Crystal, Space group, System, Theory, Remark, Result, experiment
δ-gallium selenide, #186, ε_biax = +4.5% in the (0001) plane, PBE+D3(BJ), -, volume 26.0 Å^3/atom, unstrained GaSe (P63mc): volume 24.41 Å³/atom (diffraction)
SiCO4, #186, -, rSCAN, -, calculated smallest direct gap 6.253 eV, -
HgMgS2, #160, "-2.4% [11-20] uniaxial strain, lateral dimensions fixed", PBE+D3, without LO-TO splitting, highest phonon wavenumber at q = 0 (without LO–TO splitting) 364 cm^-1, -
TeSO6, #148, under an applied pressure of 3 GPa, PBEsol, -, volume 9.4 Å^3/atom, -
GeBiSbTe4, I-4m2, -, LDA, -, volume 31.7 Å^3/atom, -
Os6Al2C, P4/mmm, -, r²SCAN, doubtful: it includes the strain energy of another functional's geometry, E_form 0.25 eV per atom, -
Mn4Na3KF12, #6, -, r²SCAN, -, largest atomic spin magnetic moment 4.600 μ_B, -
β-silicon nitride, -, ε_biax = +0.8% in the (0001) plane, PBEsol, -, ε⊥ (normal to the (0001) plane) -0.324 %, -
ZnMg3O4, #221, -0.5% [110] uniaxial strain, PBE+U, -, volume 9.7 Å^3/atom, -
silica (SiO2), #46, -, revPBE+D3(BJ), -, volume 17.4 Å^3/atom, SiO2 (P3221): volume 13.03 Å³/atom (diffraction)
PZT 50/50 (Pb2ZrTiO6), #107, ε_biax = -2.4% in the (001) plane, HSE06, -, calculated band gap 3.42 eV, -
IrNi3Si8, R-3m, "+2.4% biaxial strain in the (0001) plane, other dimensions held", GFN1-xTB (tight binding), -, ΔE vs. the undeformed cell 11.63 meV atom⁻¹; average in-plane stress (tensile positive) 4.685 GPa, -
Na2MgMn3O8, R-3m, -, PET-OMat-S (machine-learned potential), without LO-TO splitting, highest phonon wavenumber at q = 0 (without LO–TO splitting) 639 cm^-1, -
Al7ScN8, #6, -, PBEsol0, -, calculated smallest direct gap 5.845 eV, -
Cu5Ni4Co, #187, -, LDA (VWN), doubtful, density of states N(E) averaged over approximately EF ± 0.2 eV 1.137 states/eV per atom, -
ZnGe2HfO5, P3m1, -, r2SCAN+rVV10, -, elastic modulus C33 29.52 GPa; elastic modulus C44 3.59 GPa; polycrystalline Poisson's ratio ν (Hill average) 0.353, -
BeBrCl, Ima2, -1% uniaxial strain along [001], LDA, -, calculated band gap 5.53 eV, -
Ni2PtMn3Sb3, #156, ε_biax = -3% in the (0001) plane, PBEsol, -, ε⊥ (normal to the (0001) plane) 3.093 %, -
PdPt3Si4, #6, ε_biax = +2% in the (010) plane, PBEsol, -, calculated band gap 0.00 eV, -
InBN2, #59, -, LDA, -, reciprocal of the direction-averaged inverse hole effective mass 0.313 m_0, -
Pb2SnNb3O9, P-3m1, -, PBEsol, -, lattice parameter a 5.724 Å; c-axis lattice parameter 6.939 Å; mass per unit volume 8.060 g/cc; mean distance to the closest neighbouring atom 2.180 Å; minimum first-shell distance around O 2.017 Å; distance from O to its farthest first-shell neighbor 2.017 Å, -
Ta2S5, #139, -, PET-MAD-S 1.6 (machine-learned potential), -, incompressibility 63 GPa, -
Zr2Ga3Al3, I-4m2, -, PBE, -, density of states N(E) averaged over approximately EF ± 0.2 eV 0.254 states/eV per atom, -
rock-salt LiCl, Fm-3m, +2.4% biaxial strain in the (110) plane, PBE+D2, doubtful, reciprocal of the direction-averaged inverse hole effective mass 1.141 m_0, -
PdAs6H12O4, #12, -, r2SCAN+rVV10, -, reciprocal of the direction-averaged inverse hole effective mass 1.597 m_0, -
lutetium tantalate (LuTaO4), #31, -, PBEsol, -, shear modulus (VRH average) 21.48 GPa; isotropic Young's modulus in the Voigt–Reuss–Hill (VRH) scheme 60.46 GPa; polycrystalline Poisson's ratio ν (Hill average) 0.407; polycrystalline longitudinal sound velocity 4.972 km s⁻¹; transverse wave speed cT in a polycrystalline solid 1.968 km s⁻¹; elastic Debye temperature θD 240.8 K, -
β-SrSi2, I41/amd, +1.2% uniaxial strain along [001], MS2, -, density of states N(E) averaged over approximately EF ± 0.2 eV 0.281 states/eV per atom, -
Sb2Se3, -, sheet, HSE06@PBE, -, calculated smallest direct gap 1.305 eV, -
TaWC2, #123, constrained to the NbTaC2 lattice, PBE, -, mean distance to the closest neighbouring atom 2.238 Å; average W-site bond length (6 nearest neighbors) 2.240 Å, -
Zr2LaKO6, #25, -, r²SCAN, doubtful, electron band mass 0.72 m_0, -
ZnMgO2, #166, ε_biax = -4.5% in the (0001) plane, r²SCAN, -, ΔE vs. the undeformed cell 51.56 meV atom⁻¹; average in-plane stress (tensile positive) -20.43 GPa, -
Li2SeO, #186, -, LDA, -, density of states N(E) averaged over approximately EF ± 0.2 eV 0.236 states/eV per atom, -